compound, space group, system, lab value, method, result
RuNbO4, No. 14, -, -, DFT-PBE, mass density 6.435 g/cm3; mean nearest-neighbour distance 1.992 Å; lattice constant a 4.717 Å; b-axis length 5.007 Å; c-axis length 12.14 Å; angle between the a and c axes of the conventional cell 111.8 degrees
HfWN2, No. 164, -, -, DFT-PBEsol, mass density 15.16 g/cm3; mean nearest-neighbour distance 2.206 Å
NaAgNb2O6, No. 146, -, -, DFT-PBEsol, mass density 5.717 g/cm3; mean nearest-neighbour distance 1.996 Å; lattice constant a 5.493 Å; c-axis length 13.76 Å; mean bond length between the Ag site and its 6 nearest neighbours 2.543 Å
SnPtS4, No. 10, -, -, PBE+D3(BJ), mass density 6.108 g/cm3; mean nearest-neighbour distance 2.428 Å; lattice constant a 5.299 Å; b-axis length 3.628 Å; c-axis length 6.251 Å; angle between the a and c axes of the conventional cell 90.77 degrees
Pb9Si7, No. 8, -, -, DFT (r2SCAN), mass density 6.873 g/cm3; mean nearest-neighbour distance 2.643 Å; lattice constant a 8.921 Å; b-axis length 8.871 Å; c-axis length 12.59 Å; angle between the a and c axes of the conventional cell 90.52 degrees
Cu2CeYSe4, No. 12, -, -, DFT-PBEsol, mass density 6.014 g/cm3; mean nearest-neighbour distance 2.488 Å; lattice constant a 13.01 Å; b-axis length 4.038 Å; c-axis length 7.127 Å; angle between the a and c axes of the conventional cell 97.75 degrees
anatase titania, No. 141, -, "density 3.899 g/cm³ (anatase, 299 K, X-ray cell volume), a = 3.782, c = 9.502 Å (anatase, single crystal, diffraction)", DFT-PBEsol, mass density 3.896 g/cm3; mean nearest-neighbour distance 1.930 Å; lattice constant a 3.773 Å; c-axis length 9.565 Å; mean bond length between the Ti site and its 6 nearest neighbours 1.948 Å
VWCN, Pmm2, -, -, DFT-PBEsol, mass density 11.49 g/cm3; mean nearest-neighbour distance 2.112 Å; lattice constant a 2.743 Å; b-axis length 2.826 Å; c-axis length 4.864 Å; mean bond length between the V site and its 6 nearest neighbours 2.107 Å
TaPtSe4, No. 10, -, -, rVV10, mass density 8.151 g/cm3; mean nearest-neighbour distance 2.601 Å; lattice constant a 5.925 Å; b-axis length 3.710 Å; c-axis length 6.412 Å; angle between the a and c axes of the conventional cell 90.16 degrees
Sb2Te2S, No. 160, -, -, PBE+D3(BJ), mass density 6.195 g/cm3; mean nearest-neighbour distance 2.899 Å; lattice constant a 4.144 Å; c-axis length 28.71 Å
InAlPBi, No. 156, -, -, DFT-PBE, mass density 5.424 g/cm3; mean nearest-neighbour distance 2.616 Å; lattice constant a 4.288 Å; c-axis length 7.340 Å; mean bond length between the Bi site and its 4 nearest neighbours 2.828 Å
Ag5Au3Sb4, No. 25, -, -, DFT-PBEsol, mass density 11.37 g/cm3; mean nearest-neighbour distance 2.913 Å; lattice constant a 4.106 Å; b-axis length 4.317 Å; c-axis length 13.32 Å; average distance from the Au site to its first coordination shell 3.008 Å
FeS (ferrous sulfide), No. 194, -, "a = 3.43, c = 5.68 Å (diffraction); FeS (troilite, P-62c): density 4.7 g/cm³ (specific gravity of mineral)", DFT-PBE, mass density 5.958 g/cm3; mean nearest-neighbour distance 2.307 Å; lattice constant a 3.332 Å; c-axis length 5.095 Å; mean bond length between the S site and its 6 nearest neighbours 2.307 Å
TiHfO4, No. 216, -, TiHfO4 (Pbcn): density 7.21 g/cm³, DFT-PBEsol, mass density 2.992 g/cm3; mean nearest-neighbour distance 1.828 Å; lattice constant a 8.638 Å; mean bond length between the Hf site and its 4 nearest neighbours 1.933 Å
In2ClI, Amm2, -, -, rVV10, mass density 4.726 g/cm3; mean nearest-neighbour distance 3.046 Å; lattice constant a 4.730 Å; b-axis length 4.696 Å; c-axis length 12.40 Å; average distance from the In site to its first coordination shell 3.442 Å
In4PAs2Sb, R3m, -, -, DFT-PBEsol, mass density 5.447 g/cm3; mean nearest-neighbour distance 2.626 Å; lattice constant a 4.342 Å; c-axis length 42.66 Å; mean bond length between the In site and its 4 nearest neighbours 2.664 Å
ZrWO5, I4mm, at 20 GPa, -, DFT-PBEsol, mass density 6.194 g/cm3; mean nearest-neighbour distance 1.819 Å; minimum distance from O to its nearest neighbors 1.692 Å; distance from O to its farthest first-shell neighbor 2.006 Å; volumetric strain -30.20 %
Au (gold), -, -, "density 19.3 g/cm³ (fc cubic, 293 K), a = 4.07 Å (cubic)", DFT-PBE, mass density 18.00 g/cm3; lattice constant a 4.173 Å; mean bond length between the Au site and its 12 nearest neighbours 2.951 Å
rock-salt titanium monocarbide, -, -, "density 4.94 g/cm³ (cubic, single crystal, 298 K), a = 4.329 Å (NaCl (B1) type, stoichiometric composition)", DFT-PBE, mass density 4.890 g/cm3; mean nearest-neighbour distance 2.166 Å; lattice constant a 4.333 Å; mean bond length between the Ti site and its 6 nearest neighbours 2.166 Å
Mg3CdZn4S8, No. 6, -, -, DFT-PBE, mass density 3.321 g/cm3; mean nearest-neighbour distance 2.395 Å; lattice constant a 6.856 Å; b-axis length 3.959 Å; c-axis length 12.96 Å; angle between the a and c axes of the conventional cell 90.22 degrees
AgNiO2 (silver nickel oxide), No. 115, -, -, DFT-PBEsol, mass density 7.135 g/cm3; mean nearest-neighbour distance 1.961 Å; lattice constant a 2.898 Å; c-axis length 11.01 Å; mean bond length between the Ag site and its 4 nearest neighbours 2.129 Å
InGaAs2, No. 8, "Cm configuration, 39% heteroatomic pairs", -, DFT-PBEsol, mass density 5.466 g/cm3; mean nearest-neighbour distance 2.513 Å; lattice constant a 13.76 Å; b-axis length 4.150 Å; c-axis length 11.79 Å; angle between the a and c axes of the conventional cell 115.2 degrees
GeCSn6, No. 8, -, -, DFT (r2SCAN), mass density 5.847 g/cm3; mean nearest-neighbour distance 2.451 Å; lattice constant a 14.29 Å; b-axis length 4.290 Å; c-axis length 7.485 Å; angle between the a and c axes of the conventional cell 99.51 degrees
cubic perovskite KMgF3, Pm-3m, +1.2% biaxial strain in the (001) plane, "unstrained KMgF3 (cubic perovskite, Pm-3m): density 3.188 g/cm³ (293 K, X-ray density)", DFT-PBE, mass density 2.969 g/cm3; mean nearest-neighbour distance 2.196 Å; minimum distance from Mg to its nearest neighbors 2.008 Å; distance from Mg to its farthest first-shell neighbor 2.047 Å; strain along the (001) plane normal -0.736 %
GaAl3N4, P3m1, -, -, DFT-PBEsol, mass density 4.013 g/cm3; mean nearest-neighbour distance 1.902 Å; lattice constant a 3.130 Å; c-axis length 20.16 Å; mean bond length between the Ga site and its 4 nearest neighbours 1.934 Å
W4S5Se3, No. 8, "Cm configuration, 45% heteroatomic pairs", -, PBE+D3(BJ), mass density 8.525 g/cm3; mean nearest-neighbour distance 2.438 Å; lattice constant a 25.46 Å; b-axis length 3.201 Å; c-axis length 5.538 Å; angle between the a and c axes of the conventional cell 102.2 degrees
MgSnO3, R-3, R-3 order with 38% unlike pairs, -, DFT-PBEsol, mass density 5.601 g/cm3; mean nearest-neighbour distance 2.019 Å; lattice constant a 5.281 Å; c-axis length 28.14 Å
bcc technetium, -, -, Tc (P63/mmc): density 11.5 g/cm³ (at STP), DFT-PBE, mass density 11.15 g/cm3; mean nearest-neighbour distance 2.665 Å; lattice constant a 3.078 Å; shortest Tc nearest-neighbor distance 2.665 Å
Heusler ZrCo2Sn, No. 225, -, "density 8.99 g/cm³ (AlCu2Mn type, X-ray density), a = 6.246 Å (polycrystal, powder XRD)", DFT-PBEsol, mass density 9.126 g/cm3; mean nearest-neighbour distance 2.686 Å; lattice constant a 6.202 Å; mean bond length between the Zr site and its 8 nearest neighbours 2.686 Å
IrCo2NiAl4, Pmm2, -, -, DFT-PBEsol, mass density 8.232 g/cm3; mean nearest-neighbour distance 2.460 Å; lattice constant a 2.880 Å; b-axis length 4.093 Å; c-axis length 8.158 Å; mean bond length between the Co site and its 14 nearest neighbours 2.650 Å
ZrTiMn, No. 74, -, -, DFT-PBE, mass density 6.524 g/cm3; mean nearest-neighbour distance 2.659 Å; lattice constant a 5.022 Å; b-axis length 5.552 Å; c-axis length 7.084 Å; mean bond length between the Ti site and its 12 nearest neighbours 2.825 Å
LiGaSe2 (lithium selenogallate), No. 46, -, "LiGaSe2 (Pna21): density 4.24 g/cm³ (single crystal, calculated from X-ray cell)", DFT-PBEsol, mass density 4.240 g/cm3; mean nearest-neighbour distance 2.393 Å; lattice constant a 8.057 Å; b-axis length 8.153 Å; c-axis length 11.19 Å